r²SCAN+SOC gives In2Al2NP3 (space group Pmm2) (uniaxial strain ε = +3% along [010]) an average volume per atom of 20.2 Å³ per atom.
LDA gives WO2 (space group Fm-3m) (at 10 GPa) a DOS near EF (about ±0.2 eV) of 1.266 states/eV per atom and a Fermi velocity averaged over the Fermi surface of 2.291 10⁵ m/s.
evGW0@PBEsol predicts that K2YBiS4 (space group P2/m) (+1.5% uniaxial strain along [100]) has a calculated direct band gap of 3.357 eV.
When ScZn (Pm-3m) is measured, the volume is 18.80 Å³/atom (diffraction). GGA-PBEsol predicts that CsCl-type ScZn has an average volume per atom of 18.0 Å³ per atom.